{"compound": "ordered Sn₀.₁Si₀.₄Ge₀.₅", "space_group": "Cm", "system": "V_Si (q = 0) center (site 2 of 4), 30-atom simulation cell", "method": "GFN1-xTB (tight binding)", "mean density of states in a window of roughly ±0.4 eV centred on E_F [states/eV per atom]": 0.355}
{"compound": "ZnO", "space_group": "P42/mnm", "system": "(110) surface, 13.7 Å film", "method": "GGA-PBEsol", "electron affinity (EA) [eV]": 4.99, "lab value": "ZnO (P63mc): electron affinity 4.3 eV (quoted as conduction band energy)"}
{"compound": "TiN", "space_group": "P63/mmc", "method": "PET-OMAD-S (machine-learned potential)", "atomic volume [Å^3/atom]": 9.2, "lab value": "TiN (Fm-3m): volume 9.49 Å³/atom (diffraction)"}
{"compound": "Li3Al2GaO6", "space_group": "C2/m", "system": "(010) surface, 8.5 Å film", "method": "r²SCAN", "electron affinity (EA) [eV]": 2.18}
{"compound": "ordered TiGe₀.₅Si₁.₅(100) surface", "space_group": "C2", "system": "4.2 Å thick film", "method": "LDA", "remark": "doubtful: it includes the strain energy of another functional's geometry", "surface energy γ [J m-2]": 1.81}
{"compound": "MgZnO2", "space_group": "P4/mmm", "method": "GW (G₀W₀@PBEsol)", "computed energy gap [eV]": 3.26, "lab value": "MgZnO2 (alloy, P63mc): band gap 4.5 eV (film)"}
{"compound": "ordered HfVGe₀.₅Si₀.₅", "space_group": "P4mm", "system": "Si_Ge (q = 0) center, 24-atom simulation cell", "method": "LDA", "mean density of states in a window of roughly ±0.4 eV centred on E_F [states/eV per atom]": 0.468}
{"compound": "ordered Ca₃Si₀.₇₅Ge₀.₂₅O", "space_group": "Pmm2", "method": "SevenNet-0+D3(BJ) (machine-learned potential)", "atomic volume [Å^3/atom]": 20.4}
{"compound": "Si₆CGe₅", "space_group": "Pmm2", "system": "Sb_Si center (site 2 of 4), substituted fraction x = 1/12", "method": "GGA-PBE", "remark": "doubtful", "total spin magnetic moment of the cell [Bohr magnetons]": 0.476, "highest spin moment of any atom [Bohr magnetons]": 0.047}
{"compound": "NbMo₃S₇Se", "space_group": "P3m1", "system": "Nb_Mo (q = 0) center (site 2 of 3), 36-atom simulation cell", "method": "PBE+D3(BJ)", "average outward displacement of the defect's nearest neighbors [Å]": 0.033, "max. displacement of host atoms [Å]": 0.039}
{"compound": "tetragonal SrC2", "space_group": "I4/mmm", "system": "neutral C vacancy, 24-atom cell", "method": "HSE", "computed largest E_g near the Fermi energy [eV]": 1.234, "computed energy separation between the highest filled and lowest empty states [eV]": 0.674, "total spin magnetic moment of the cell [Bohr magnetons]": 2, "highest spin moment of any atom [Bohr magnetons]": 0.726}
{"compound": "MoTe2", "system": "sheet", "method": "GGA-PBEsol", "electron affinity (EA) [eV]": 3.73}
{"compound": "cubic diamond (C)", "system": "(111) surface, 10.3 Å thick hydrogen-passivated film", "method": "GGA-PBEsol", "γ (relative to bulk and molecular H₂) [J m-2]": -0.923}
{"compound": "ordered SnSi₁.₅Ge₁.₅C", "space_group": "R3m", "method": "GGA-PBEsol", "lowest zone-centre optic mode frequency (negative when imaginary) [cm-1]": 33.62}
{"compound": "rock-salt InSb", "method": "PET-OMat-S (machine-learned potential)", "atomic volume [Å^3/atom]": 29.0, "lab value": "InSb (F-43m): volume 33.85 Å³/atom (diffraction)"}
{"compound": "CdI2-type FeI₂", "system": "isolated sheet, layer count 1", "method": "LDA", "magnetic moment per atom [μB per atom]": 1.33}